- NdHI2 (R3m), at the lattice parameters of LaHI2: mTASK net magnetization 0.75 μB/atom
- Mg2Co2Pb (P4/mbm): TASK net magnetization 0.53 μB/atom
- FeCoSn (P3m1): SOGGA11 net magnetization 1.00 μB/atom; vs expt.: FeCoSn (P63/mmc): saturation moment per atom 0.8567 μB (polycrystal, 5 K, SQUID magnetometry)
- Pt5Ni2 (I4/mmm), +1% uniaxial strain along [110]: HSE (remark: doubtful: the cells may be in different spin or electronic states, so their differences needn't come from the stated change) net magnetization 0.57 μB/atom